Simulation summary

ZrSe₂ (P3̄m1); r2SCAN+rVV10; theoretical lowest direct band-gap energy E_dir: 1.343 eV [lab value: smallest direct gap 1.61 eV]
Sn₂Pt₂S₇Se (Cm), [100] axis strained uniaxially by -1.5%; optB88-vdW; theoretical lowest direct band-gap energy E_dir: 1.353 eV
Sc2InN3 (P-3m1), +2% uniaxial strain along [0001]; PBEsol; theoretical lowest direct band-gap energy E_dir: 1.997 eV
rock-salt CaS (Fm-3m), +1.5% biaxial strain in the (001) plane; PBE0; theoretical lowest direct band-gap energy E_dir: 5.058 eV [lab value: unstrained CaS (NaCl type, Fm-3m): smallest direct gap 5.34 eV (single crystal, 2 K, direct gap at X point)]
Na3As-type Rb₃Sb, (0001)-plane biaxial strain: +2.4%; PBEsol (remark: doubtful: the gap is so narrow that the bands may be crossed or inverted); theoretical lowest direct band-gap energy E_dir: 0.159 eV [lab value: Rb3Sb (cubic, Li3Bi type, Fm-3m): band gap 1.0 eV (p-type)]
CuAu-ordered Ga₀.₅Al₀.₅N, (001)-plane biaxial strain: -2%; GW (G0W0@PBE); theoretical lowest direct band-gap energy E_dir: 4.211 eV
ordered Sc₀.₅Ga₀.₅N (R3̄m); rev-vdW-DF2; theoretical lowest direct band-gap energy E_dir: 2.690 eV
cubic LaAlO₃, (001)-plane biaxial strain: -1.5%; HSE06@PBE; theoretical lowest direct band-gap energy E_dir: 5.131 eV [lab value: unstrained LaAlO3 (perovskite, R-3c): band gap 5.6 eV]
RbCuH₂O₂ (C2), at the lattice parameters of KCuH₂O₂; r²SCAN; theoretical lowest direct band-gap energy E_dir: 2.972 eV
MgSiN2 (R3m), on the lattice of MgGeN2; HSE03; theoretical lowest direct band-gap energy E_dir: 2.234 eV [lab value: MgSiN2 (Pna21): smallest direct gap 6.35 eV (film, optical transmittance)]
Ga₅AlAs₆ (Cm), +1% biaxial (001) strain at constant perpendicular cell length; HSE06@PBE; theoretical lowest direct band-gap energy E_dir: 1.145 eV
ordered Al₁.₅Ga₀.₅O₃ (R3); HSE06@PBE; theoretical lowest direct band-gap energy E_dir: 6.360 eV [lab value: Al1.5Ga0.5O3 (alloy, R-3c): band gap 7.88 eV (film, XPS energy-loss onset)]
MgCdAl4O8 (F-43m); PBEsol; theoretical lowest direct band-gap energy E_dir: 3.566 eV
NaBiS₂ (I4₁/amd), (001)-plane biaxial strain: +1%; PBE; theoretical lowest direct band-gap energy E_dir: 0.990 eV [lab value: NaBiS2 (alloy, Fm-3m): band gap 1.4 eV (nanostructure, optical absorption)]
ordered Ge₀.₁₂₅Si₀.₈₇₅ (Cmm2), under 1.5 GPa pressure; mBJ; theoretical lowest direct band-gap energy E_dir: 1.050 eV
AuSe2NbO7 (Cmcm), on the lattice of AgSe2NbO7; B3LYP; theoretical lowest direct band-gap energy E_dir: 2.232 eV